Simulation summary

When Ta2CrMnCo2 [C2/m] is calculated with PBEsol+DMFT, the maximum long-time d-shell magnetic moment in the paramagnetic phase is 0.508 μB, the highest instantaneous on-site magnetic moment of the d electrons is 2.053 μB and the mass enhancement m*/m is 1.380.

When BaCu2S2 [P-3m1] is calculated with mBEEF, the volume per atom is 20.3 Å^3/atom. When BaCu2S2 (Pnma) is measured, the volume is 19.67 Å³/atom (diffraction).

We ran PBEsol+DMFT on HfCo2In [Immm] and found that its maximum long-time d-shell magnetic moment in the paramagnetic phase is 0.481 μB, its highest instantaneous on-site magnetic moment of the d electrons is 1.462 μB and its mass enhancement m*/m is 1.987.

We ran HSE06+D3(BJ) on TiPb2S3Se3 [P3m1] and found that its calculated band gap is 0.37 eV.

We ran CHGNet 0.3.0 (machine-learned potential) on Ba2MgInZn2Ga4 [C222] (-1.5% (001) biaxial strain) and found that its volume per atom is 24.4 Å^3/atom.

When Li2PdF3Cl [Amm2] is calculated with DFT-r2SCAN (remark: doubtful), the CBM effective mass is 0.89 m_e.

We ran rev-vdW-DF2 on IrRu [I41/amd] and found that its volume per atom is 14.0 Å^3/atom.

When LiTiPdGa [F-43m] is calculated with DFT (LDA), the CBM effective mass is 2.46 m_e.

When Al3InS4Se2 [Cm] is calculated with DFT-r2SCAN, the volume per atom is 26.2 Å^3/atom.

When gamma-Si3N4 [Fd-3m] ((111)-plane biaxial strain: +3%, cell clamped out of plane) is calculated with DFT-HSE06, the calculated direct band gap is 4.084 eV, the E_strained − E_unstrained is 38.63 meV per atom and the mean in-plane stress σ_∥ (positive = tensile) is 23.57 GPa. Experimentally, unstrained Si3N4 (Fd-3m) has a band gap of 4.85 eV (powder, soft X-ray emission and absorption).

When PtAu2In [I-4m2] is calculated with DFT-r2SCAN, the volume per atom is 17.5 Å^3/atom.

We ran rVV10 on SO2 [P21] (remark: without LO-TO splitting) and found that its highest-frequency Γ mode without LO–TO splitting is 1224 cm-1. As measured, SO2 (Aea2) has a highest zone-centre phonon of 1322 cm⁻¹ (infrared absorption).

We ran DFT-PBEsol on chalcopyrite CuAlSe2 (+2% (100) biaxial strain) (remark: without LO-TO splitting) and found that its highest-frequency Γ mode without LO–TO splitting is 356 cm-1.

We ran WC on LiCaAs [P-6m2] and found that its volume per atom is 21.0 Å^3/atom.

When Cu2ZnIn2Se5 [Cm] (in the unit cell of Cu2CdIn2Se5) is calculated with DFT (LDA), the calculated band gap is 0.00 eV.

We ran MS2 on ZnSnN2 [R3m] and found that its calculated band gap is 0.00 eV.

We ran r²SCAN+D3(BJ) on AlScGe2O7 [C2] (remark: doubtful: it includes the strain energy of another functional's geometry) and found that its ΔE_f is -2.63 eV per atom.

We ran CHGNet 0.3.0 (machine-learned potential) on AlAsO4 [P2/c] (remark: without LO-TO splitting) and found that its highest-frequency Γ mode without LO–TO splitting is 777 cm-1.

When Ti2MoNbRu4 [P4/mmm] is calculated with DFT-HSE06, the calculated band gap is 0.00 eV.

We ran DFT-PBEsol on SrAgSi3 [I4mm] (in the unit cell of SrAgGe3) and found that its near-Fermi-level density of states (DOS, window half-width ≈ 0.2 eV) is 0.264 states/eV per atom, its direction-averaged ω_p is 5.062 eV, its unscreened plasma energy in the basal plane is 5.961 eV, its Drude plasma energy ħω_p along the c axis is 2.409 eV, its direction-averaged resistivity scaling figure of merit (ρ_0λ) is 18.16 10⁻¹⁶ Ω m² and its ab-plane ρ × λ is 13.51 10⁻¹⁶ Ω m².

We ran MACE-MPA-0 (machine-learned potential) on Ag2TeI4 [I4/m] (-0.8% (100) biaxial strain) (remark: without LO-TO splitting) and found that its highest-frequency Γ mode without LO–TO splitting is 131 cm-1.

When Cs2TiF4Cl2 [C2/m] (P = 2 GPa) is calculated with DFT (LDA), the volume per atom is 19.3 Å^3/atom.

When α-HgS (+2% (0001) biaxial strain) is calculated with r²SCAN+D3(BJ), the cell length c is 9.435 angstrom, the mass density is 7.787 g cm⁻³, the average nearest-neighbour interatomic distance is 2.382 angstrom, the minimum distance from S to its nearest neighbors is 2.382 angstrom, the d_max from S to its first coordination shell is 2.382 angstrom and the strain perpendicular to the (0001) plane is -1.262 %. Experiment gives unstrained HgS (cinnabar, P3121) a = 4.15, c = 9.51 Å. Experiment gives unstrained HgS (trigonal, red, P3121) a density of 8.1 g/cm³ (293 K).

We ran DFT-r2SCAN on HfNCl [R-3m] and found that its lowest optical-branch frequency at the BZ center (negative for an imaginary mode) is 107.8 cm-1, its average lattice thermal conductivity at 300 K is 11.47 W m-1 K-1, its κ_ph(300 K) perpendicular to the c axis is 16.94 W m-1 K-1, its lattice contribution to the c-axis thermal conductivity at 300 K is 0.515 W m-1 K-1 and its mean κ_lat of the monoisotopic crystal at T = 300 K is 11.93 W m-1 K-1.

We ran DFT-r2SCAN on Zr2Sn [Cmmm] (remark: without LO-TO splitting) and found that its highest-frequency Γ mode without LO–TO splitting is 214 cm-1.

We ran Stillinger-Weber (force field) on Cd4Hg2Se2TeS3 [C2] (P = 2 GPa) (remark: without LO-TO splitting) and found that its highest-frequency Γ mode without LO–TO splitting is 367 cm-1.

We ran DFT-HSE06 on Sc3SiTeSe [Imm2] and found that its calculated band gap is 0.00 eV.

When FrBaF3 [R3c] is calculated with B3LYP+SOC, the elastic constant C44 is 12.13 GPa, the highest Γ-point phonon frequency of the simulation cell is 363.9 cm-1, the isotropic Poisson ratio (VRH) is 0.331, the isotropic aggregate V_P is 2.920 km/s, the speed of sound (shear waves, polycrystal) is 1.466 km/s and the elastic-constant Debye temperature T_D is 164.1 K.

We ran DFT-PBEsol on Zn3Al [Pm-3m] and found that its volume per atom is 14.7 Å^3/atom.

We ran DFT-HSE06 on Cd2SiS4 [I-42m] and found that its volume per atom is 25.0 Å^3/atom.

We ran HISS on SbAlF6 [R-3] (remark: doubtful) and found that its harmonic mean of the directional hole effective masses is 3.310 m_e.

When antipolar orthorhombic ZrO2 is calculated with GW (G0W0 from r²SCAN), the calculated band gap is 5.32 eV. Experiment gives ZrO2 (phase not stated) a band gap of 5.7 eV (approximate).